Calculated properties

* trigonal Sr3TeSe2 in #164: DD-r2SCANH with spin-orbit coupling calculated VBM–CBM gap 2.9 eV
* tetragonal ordered In0.5Ga0.5N in #122: r2SCAN+rVV10 calculated VBM–CBM gap 0.8 eV [measured: In0.5Ga0.5N (alloy, wurtzite, P63mc): band gap = 1.75 eV (film, 295 K, optical absorption)]
* trigonal Ba2P2S6 in #164: HSE06 hybrid DFT calculated VBM–CBM gap 2.7 eV [measured: Ba2P2S6 (P21/c): band gap = 4.3 eV (powder, 295 K, UV-vis diffuse reflectance)]
* rhombohedral U3Hf4P8 in #166: r2SCAN meta-GGA calculated VBM–CBM gap 0.0 eV
* monoclinic In8As6Te3 in #8: r2SCAN+rVV10 calculated VBM–CBM gap 0.3 eV
* tetragonal AgHg2BSe4 in #82: r2SCANh calculated VBM–CBM gap 0.6 eV
* tetragonal ZnIn2SiAs4 in #82: HSE06 hybrid DFT calculated VBM–CBM gap 1.1 eV
* La31IrO48 in R-3: HSE06 hybrid DFT calculated VBM–CBM gap 2.9 eV